According to r2SCAN, SrRuSi₃ (I4mm) has a density of states within about 0.2 eV of the Fermi level of 0.446 states/eV per atom. At the r2SCAN level, the (11-20) surface of BaVF6 (R-3m) (7.4 Å film) shows a net magnetic moment of 0.12 μB per atom. According to HSE06, the (10-10) MgCu₃Zn₂ surface (P6₃/mmc) (3.6 Å film) has a calculated band gap of 0.00 eV. According to HSE06, Ru₇CoAl₈ (Cmmm) has a density of states within about 0.4 eV of the Fermi level of 0.553 states/eV per atom. According to r2SCAN+D3(BJ), an ultrathin sheet of Nb₂CSTe (P3m1) (1 layer) has a formation energy of -0.81 eV per atom. According to HSE06, the (110) surface of NiCu3 (P4/mmm) (8.8 Å film) has a calculated band gap of 0.00 eV. Measurements on bulk Cu0.75Ni0.25 (alloy, Fm-3m) find a band gap of 0 eV (metallic, no gap). At the HSE06 level, a F_O center (3-fold site) in Rb₂H₂SeO₂Cl₄ (Cmc2₁) (1 in 8) shows a calculated widest gap near the Fermi level of 2.275 eV, a calculated gap between filled and empty levels of 2.275 eV, a net spin moment of the cell of 1 μB and a largest spin moment on one atom of 0.469 μB. According to SCAN+rVV10, Ta8BP3 (P422) has a density of states within about 0.4 eV of the Fermi level of 0.496 states/eV per atom. At the rev-vdW-DF2 level, the (101) Hf₄ZnGa surface (P4/mcc) (4.0 Å film) shows a density of states within about 0.2 eV of the Fermi level of 1.167 states/eV per atom. According to HSE12s, CoPt₃ (R-3m) has a density of states within about 0.2 eV of the Fermi level of 0.447 states/eV per atom, a spin polarisation near the Fermi level of -0.27 % and a largest spin moment on one atom of 2.489 μB. Measurements on CoPt3 (Pm-3m) find an ordered moment of 1.64 μB (for Co, polarized neutron diffraction). According to PET-MAD-S 1.6 (machine-learned potential), Hf7TiMo6 (Pm) has a shear modulus (Hill average) of 43.14 GPa, a Young's modulus (Hill average) of 117.9 GPa, a highest zone-centre vibration of the computed cell of 221.2 cm⁻¹, an energy of mixing from Ti4Mo3 and Hf4Mo3 in the R-3m structure of 9.339 meV/atom, a Poisson's ratio (Hill average) of 0.367 and a longitudinal speed of sound in a polycrystal of 4.086 km/s. According to optB88-vdW, the (110) C54 titanium disilicide surface (4.1 Å film) has a calculated band gap of 0.00 eV. Measurements on bulk TiSi2 (face-centred orthorhombic, Fddd) find a band gap of 0 eV (a metal, no gap).